Computed values

crystal; space group; case; observed; functional; remark; result
U₂BiN₂; I4/mmm, tetragonal; (001) biaxial strain, ε = +2.4%; unstrained U2BiN2 (I4/mmm): volume 19.37 Å³/atom (diffraction); MACE-MPA-0 (machine-learned potential); -; V/N 19.4 Å3/atom
HfCo₂NiSi₅; P3m1, trigonal; uniaxially strained by -1.6% along [0001]; -; MACE-MPA-0 (machine-learned potential); -; "energy relative to the unstrained structure 2.132 meV atom⁻¹; stress along the uniaxial loading direction (positive for tension) -3.044 GPa"
Mg₂CuAlSe₄; I4̄, tetragonal; at a pressure of 6 GPa; -; DFT-r2SCAN; doubtful; hole conductivity effective mass (directional harmonic mean) 0.747 m₀
CaIn₂Pb; P4/mmm, tetragonal; -; -; DFT-HSE06; without LO-TO splitting; highest optical phonon frequency at Γ 177 cm⁻¹
C5H5NS3; P-1; -; -; HLE17; -; calculated band-gap energy 2.03 eV
lead telluride; P6₃/mmc, hexagonal; -; PbTe (Fm-3m): volume 33.36 Å³/atom (120 K, diffraction); DFT-PBEsol; -; V/N 41.5 Å3/atom
CrPt; Pmma, orthorhombic; -; -; WC; -; net spin moment 0.00 μ_B/atom
Lu₃InO₆; R3̄, rhombohedral; -; -; SevenNet-0 (machine-learned potential); -; "G_VRH 60.05 GPa; aggregate Young's modulus Y (VRH) 158.6 GPa; C11 241.1 GPa; C12 98.16 GPa; C13 113.4 GPa; C33 196.8 GPa"
Ni₅Au₃; Cmmm, orthorhombic; -; -; DFT-r2SCAN; -; calculated band-gap energy 0.00 eV
uranium trialuminide; Pm3̄m, cubic; -; density 6.7 g/cm³ (AuCu3 type, X-ray density), a = 4.264 Å (AuCu3-type cubic, quoted from earlier work); DFT-PBEsol; -; "D_calc 7.023 g/cm³; mean NN distance 2.987 angstrom; unit-cell parameter a 4.225 angstrom; average Al-site bond length (12 nearest neighbors) 2.987 angstrom"
krypton; Fm3̄m, cubic; -; -; PET-OMat-S+D3(BJ) (machine-learned potential); -; V/N 51.9 Å3/atom
Pt₂RhAl₃; P4/mmm, tetragonal; -; -; PET-OMAD-S (machine-learned potential); -; "C44 86.10 GPa; Poisson's ratio νH in the Hill approximation 0.384; aggregate compressional wave velocity VP 4.697 km s⁻¹; transverse acoustic velocity vT in polycrystalline form 2.035 km s⁻¹; Debye temperature from elastic constants 284.7 K"
Be2SSe; I-42d; -3% biaxial strain in the (100) plane; -; DFT-PBEsol; doubtful; electron effective mass 0.35 m₀
RhAgF₆; R3̄, rhombohedral; -; -; RPA@r2SCAN; -; formation energy from the elements -1.28 eV per atom
NbTe3; P21/m; -; -; r2SCAN+D3(BJ); -; V/N 27.2 Å3/atom
PbCu₂SiTe₄; I222, orthorhombic; in the BaCu₂SiTe₄ lattice; -; DFT-PBEsol; doubtful: the gap is so narrow that the bands may be crossed or inverted; calculated band-gap energy 0.14 eV
Sn₃GeO₈; C222, orthorhombic; -; -; DFT-HSE06; -; bulk modulus B 177 GPa
Pd₂GaS₃; Cm, monoclinic; -; -; DFT-r2SCAN; -; "D_calc 5.443 g/cm³; mean NN distance 2.275 angstrom; unit-cell parameter a 6.459 angstrom; unit-cell parameter b 11.34 angstrom; lattice constant c 6.632 angstrom; β angle of the conventional unit cell 108.0 degrees"
Ba₂RuFeO₆; Fm3̄m, cubic; uniaxially strained by -1.5% along [111]; -; rev-vdW-DF2+U+SOC; -; "near-Fermi-level density of states (DOS, window half-width ≈ 0.2 eV) 0.481 states/eV per atom; highest spin moment of any atom 4.155 μB; maximum absolute m_orb over all atomic sites 0.037 μB"
Sc3RhCo2; I4/mmm; -; -; DFT-PBEsol; -; "near-Fermi-level density of states (DOS, window half-width ≈ 0.4 eV) 0.498 states/eV per atom; highest spin moment of any atom 0.000 μB"
PtNb2S4Se2; C2/m; +1.2% biaxial strain in the (010) plane; -; SOGGA11; -; near-Fermi-level density of states (DOS, window half-width ≈ 0.2 eV) 0.181 states/eV per atom
SrMnIn₃; Pm3̄m, cubic; uniaxially strained by +2% along [001]; -; PBEsol+DMFT; -; calculated band-gap energy 0.00 eV
KPrS₂; R3̄m, rhombohedral; (0001) biaxial strain, ε = -0.8%; -; DFT-PBEsol; -; net spin moment 0.50 μ_B/atom
CrWN2; Cm; -; -; DFT-PBEsol; -; "near-Fermi-level density of states (DOS, window half-width ≈ 0.4 eV) 0.455 states/eV per atom; highest spin moment of any atom 2.268 μB"